| Formula | Symmetry | Case | Theory | Energy of formation [eV per atom] | experimental value |
|---|---|---|---|---|---|
| NiLuC2 | No. 38 | - | LAK | -0.26 | - |
| B2 LuIr | Pm-3m | - | HSE06, corrected for spin-orbit coupling | -1.00 | formation enthalpy -171 kJ/mol (298 K, high temperature calorimetry) |
| Rh2Si | No. 62 | - | r2SCAN+D3 | -0.78 | - |
| Al3Pt2 | No. 164 | r2SCAN-optimized structure | RPA | -1.04 | formation enthalpy -475 kJ/mol (quoted from the de Boer and Pretorius compilations) |